First-principles data

formula; space group; case; experiment; theory; result
barium indium oxide (Ba2In2O5); P4/mmm, tetragonal; -; Ba2In2O5 (Ima2): optical gap 2.94 eV (at an unstated temperature, by diffuse reflectance spectroscopy, on a polycrystal); DD-PBE0+SOC; theoretical VBM–CBM gap 2.00 eV
ordered K0.5Na0.5Mg0.25Zn0.75P; Fmm2, orthorhombic; -; -; PET-MAD-S 1.6 (machine-learned potential); bulk modulus B 30 GPa
ordered MgTe0.25Se0.75; P6_3mc, hexagonal; -; -; PET-OMat-S (machine-learned potential); "modulus of rigidity (Hill average) 14.77 GPa; modulus of elasticity (Hill average) 39.59 GPa; C11 62.43 GPa; C12 34.35 GPa; C13 28.85 GPa; C33 63.55 GPa"
Nb3CrC4; Pm-3m, cubic; +2% (001) biaxial strain; -; PET-OMat-S (machine-learned potential); average volume per atom 11.3 Å³ per atom
3R-WS2; R3m; +1.2% uniaxial strain along [1-100]; -; LDA; "E_strain 1.833 meV/atom; σ_uniaxial (tensile > 0) 2.882 GPa"
In3GaP3As; Pm; -0.75% biaxial strain in the (001) plane; -; SCAN; theoretical VBM–CBM gap 0.74 eV
SrCuZn2In; Imm2; on the lattice of SrAgZn2In; -; HSEsol; theoretical VBM–CBM gap 0.00 eV
Ti2Pt2PbSi; R3m, rhombohedral; -; -; revTPSS; theoretical VBM–CBM gap 0.69 eV